First-principles data

MS-B86bl predicts that tetragonal Pd7PbP2 (I4/mmm) ((001) biaxial strain, ε = -1.2%) (remark: doubtful) has a density of states within about 0.2 eV of the Fermi level of 0.423 states/eV per atom. r2SCAN+rVV10 predicts that Nb2MoSe4Te2 (P-6m2) has a density of states within about 0.2 eV of the Fermi level of 0.770 states/eV per atom. DFT-PBEsol gives rhombohedral Ta3WB3 (R3m) (under an applied pressure of 12 GPa) a volume of 12.1 Å³ per atom. hybrid DFT (HSE06) gives orthorhombic Sc6AlGaO2 (Fmmm) (under uniaxial strain of -1.5% in the [010] direction, other dimensions fixed) a calculated band gap of 0.00 eV. r2SCAN+rVV10 gives orthorhombic ordered Hg0.5Mg0.5Se (Pmmn) a reflectance at 589 nm of 38.50 %, a refractive index at 193 nm of 1.927 and an extinction coefficient at 193 nm of 1.610. r2SCAN+rVV10 predicts that TaSnS3Se (Pm) has a lattice constant a of 5.907 Å, a lattice constant b of 3.582 Å, a lattice constant c of 6.540 Å, a density of 5.698 g/cm³, a mean distance to the nearest neighbour of 2.492 Å and a β of the conventional cell of 90.38 °. DFT (r2SCAN) predicts that HfCr2TiN2 (Pm) (+1.5% shear strain between [100] and [010]) has a density of states within about 0.2 eV of the Fermi level of 0.323 states/eV per atom, a spin polarisation near the Fermi level of -28.76 % and a largest spin moment on one atom of 1.601 μB. LDA (VWN) predicts that rhombohedral Bi2RuAlO6 (R-3) ((0001) biaxial strain, ε = +1.5%) has a net magnetic moment of 0.10 μB per atom. DFT-PBEsol predicts that orthorhombic TiTe3Se (Ama2) (in the unit cell of HfTe3Se) has a density of states within about 0.2 eV of the Fermi level of 0.340 states/eV per atom, a shear modulus (Hill average) of 21.70 GPa, a Young's modulus (Hill average) of 49.18 GPa, a Poisson's ratio (Hill average) of 0.133, a longitudinal speed of sound in a polycrystal of 2.938 km/s and a transverse speed of sound in a polycrystal of 1.912 km/s. DFT-PBEsol predicts that cubic PuPt (Pm-3m) has a net magnetic moment of 2.70 μB per atom. In the lab, PuPt (CrB type, Cmcm) shows a saturation moment per atom of 0.1 μB (approximate, magnetization). DFT-PBEsol predicts that orthorhombic YCd4 (Pmma) (remark: doubtful: a label or description may not fit the structure that was computed) has a mean distance from the Cd site to its first shell of neighbours of 2.890 Å. HISS gives CaGe2S3 (P-3m1) a calculated smallest direct gap of 1.626 eV, a hole mass (harmonic mean over directions) of 0.233 m_e, a shear modulus (Hill average) of 47.49 GPa, a Young's modulus (Hill average) of 115.7 GPa, an elastic constant C11 of 126.3 GPa and an elastic constant C12 of 32.08 GPa. DFT-PBEsol predicts that orthorhombic Mo3C2 (Cmcm) (in the unit cell of Fe3C2) has an elastic Debye temperature of 817.1 K. DFT (r2SCAN) predicts that tetragonal Hf3Au5 (P4/mmm) has a volume of 18.5 Å³ per atom. hybrid DFT (HSE06) predicts that PbMg2ZnTe4 (Pmm2) has a formation energy of -0.70 eV per atom. DFT-PBEsol gives rhombohedral Co2Cu5Al (R-3m) ([0001] axis strained uniaxially by -1.5%) a density of states within about 0.2 eV of the Fermi level of 0.639 states/eV per atom, a spin polarisation near the Fermi level of -45.15 %, a largest spin moment on one atom of 1.556 μB, an energy relative to the unstrained cell of 2.216 meV/atom and a uniaxial stress, positive in tension of -4.020 GPa. DFT-PBEsol predicts that trigonal MgCd3Zn2Te6 (P3m1) has an elastic Debye temperature of 175.5 K. DFT (r2SCAN) gives cubic ordered SrTe0.75S0.25 (Pm-3m) a volume of 35.5 Å³ per atom. MACE-MPA-0 (machine-learned potential) gives tetragonal Sc2CoAl (P4/mmm) an elastic constant C44 of 59.13 GPa, a Poisson's ratio (Hill average) of 0.271, a longitudinal speed of sound in a polycrystal of 6.011 km/s, a transverse speed of sound in a polycrystal of 3.368 km/s and an elastic Debye temperature of 432.6 K. hybrid DFT (HSE06) predicts that tetragonal CrAu4 (I4/m) (parallel spins) has a density of states within about 0.4 eV of the Fermi level of 0.283 states/eV per atom, a spin polarisation near the Fermi level of 13.07 % and a largest spin moment on one atom of 3.913 μB. Measurements on CrAu4 (Au4X structure, I4/m) find an ordered moment of 3.2 μB (for Cr, literature magnetic measurement). DFT (r2SCAN) gives trigonal LaHfSbO6 (P312) a formation energy of -3.05 eV per atom. r2SCAN+D4+SOC predicts that orthorhombic SiCl2F3I (Cmce) (under an applied pressure of 2 GPa) has a volume of 20.1 Å³ per atom. hybrid DFT (HSE06) gives orthorhombic Sr4Pd3Au5Sn2Ge6 (Fmm2) a calculated band gap of 0.00 eV. vdW-DF2 predicts that trigonal In2SbTe3 (P-3m1) has a density of states within about 0.4 eV of the Fermi level of 0.298 states/eV per atom. HISS gives ZrCoGe (Pnma) a density of states within about 0.4 eV of the Fermi level of 0.451 states/eV per atom. hybrid DFT (HSE06) predicts that tetragonal PuCu2Si2 (I4/mmm) has a calculated band gap of 0.00 eV. DFT (r2SCAN) predicts that rhombohedral NbSnPtSe6 (R3) has a calculated band gap of 0.00 eV. DFT-PBEsol predicts that tetragonal LaIrFeB2 (I-4m2) has a density of states within about 0.2 eV of the Fermi level of 0.460 states/eV per atom. HSE03 predicts that Mg4SSe3 (P3m1) has a calculated band gap of 3.58 eV. M11-L gives tetragonal Li2O8IBr (I-4m2) a mean electron effective mass of 0.76 electron masses. optB88-vdW predicts that tetragonal GaBN2 (P-4m2) has a bulk modulus of 241 GPa. DFT-PBEsol gives O3-NaScO2 a volume of 11.6 Å³ per atom. Experimentally, NaScO2 (R-3m) has a volume of 11.77 Å³/atom (diffraction).